| crystal | symmetry | case | measured | theory | computed bandgap energy [eV] |
|---|---|---|---|---|---|
| TiTa3N2 | P3m1 | - | - | AM05 | 0.00 |
| Hf2Au3 | P4/nmm | on the lattice of Ti2Au3 | - | LDA (VWN) | 0.00 |
| HgO | P3221 | +3% biaxial strain in the (11-20) plane | unstrained HgO (Pnma): band gap = 2.2 eV | HSE12s | 2.76 |
| SrIrSn | P4/nmm | - | - | r2SCAN+SOC | 0.00 |
| LiSrSb | P-6m2 | - | - | GW (G0W0 from PBE) | 0.79 |
| alpha-tin(II) sulfide | - | under 4.5 GPa pressure | SnS (alpha-SnS, orthorhombic Pnma) at ambient pressure: band gap = 1.05 eV | r2SCAN50 | 2.48 |
| M-type LuTaO4 | C2/c | - | - | HSEsol | 5.55 |
| PbTe | P63/mmc | - | PbTe (rock salt, Fm-3m): band gap = 0.19 eV (4 K, earlier experiment) | PBEsol0 | 0.89 |